Calculated properties

Sr$_{2}$NiSi$_{3}$ (P$\bar{6}$2m, no. 189) / DFT (PBEsol) / volume per atom: 21.3 Å³ per atom
SrRh$_{2}$As$_{2}$ (P2$_{1}$/c, no. 14) / MACE-MPA-0 (machine-learned potential) / volume per atom: 20.6 Å³ per atom
ordered BaGaSn$_{0.5}$Ge$_{0.5}$Sb$_{3}$ (Pm, no. 6) / DFT (r2SCAN) / volume per atom: 32.9 Å³ per atom
ordered CaNbSn$_{0.75}$Ge$_{0.25}$ (Amm2, no. 38) / DFT (r2SCAN) / volume per atom: 24.2 Å³ per atom
Ni$_{2}$CuAl$_{2}$ (R3m, no. 160) / DFT (r2SCAN) / volume per atom: 12.1 Å³ per atom
PtSn$_{4}$ (Ccce, no. 68) / MACE-MPA-0 (machine-learned potential) / volume per atom: 24.5 Å³ per atom [measured: volume = 23.39 Å³/atom (diffraction)]
ZnHg$_{2}$SSe$_{2}$ (Cmc2$_{1}$, no. 36) / N12 / volume per atom: 25.6 Å³ per atom
CaGaI$_{3}$ (C2/m, no. 12) / DFT (PBEsol) / volume per atom: 39.0 Å³ per atom
ordered CdS$_{0.6}$Te$_{0.4}$ (Imm2, no. 44) / Stillinger-Weber (force field) / volume per atom: 28.2 Å³ per atom
ordered HfS$_{0.5}$Se$_{1.5}$ (Pmn2$_{1}$, no. 31) / rVV10 / volume per atom: 25.4 Å³ per atom
M-YTaO$_{4}$ (C2/c, no. 15) / vdW-DF-cx / volume per atom: 12.2 Å³ per atom [measured: YTaO4 (P2/c): volume = 12.25 Å³/atom (diffraction)]
TaSi (Pnma, no. 62) / DFT (PBEsol) / volume per atom: 15.0 Å³ per atom
Lu$_{6}$AsS$_{4}$ (Cmcm, no. 63) / DFT (r2SCAN) / volume per atom: 20.5 Å³ per atom
KScRu2O6 (Imm2) / DFT (PBEsol) (remark: doubtful) / volume per atom: 11.1 Å³ per atom
Fe4Ni (R-3m) / MACE-MPA-0 (machine-learned potential) / volume per atom: 11.8 Å³ per atom
BaCa2RuFe2O9 (P3m1) / r2SCAN+rVV10 / volume per atom: 11.6 Å³ per atom